DFT results

| Compound | Space group | Theory | Result | lab value |
|---|---|---|---|---|
| α-Bi$_2$O$_3$ | - | PBE0 | unit cell dimension a 5.830 Å; lattice constant b 8.409 Å; c 7.548 Å; angle between the a and c axes 113.11 ° | a = 5.849, b = 8.164, c = 7.504 Å (alpha, monoclinic, 300 K, synchrotron powder XRD, on the paper's own axes) |
| hexagonal Th$_7$Rh$_3$ | P6$_3$mc, #186 | vdW-DF-cx | atomic volume 26.4 Å^3/atom | volume = 27.40 Å³/atom (diffraction) |
| cotunnite (PbCl$_2$) | Pnma, #62 | revPBE+D3 | enthalpy of formation -1.33 eV per atom | formation enthalpy = -359 kJ/mol (orthorhombic) |
| ZnAl$_2$O$_4$ spinel | Fd$\bar{3}$m, #227 | r2SCAN0 | enthalpy of formation -2.98 eV per atom | formation enthalpy = -2071.1 kJ/mol (cubic, 298 K) |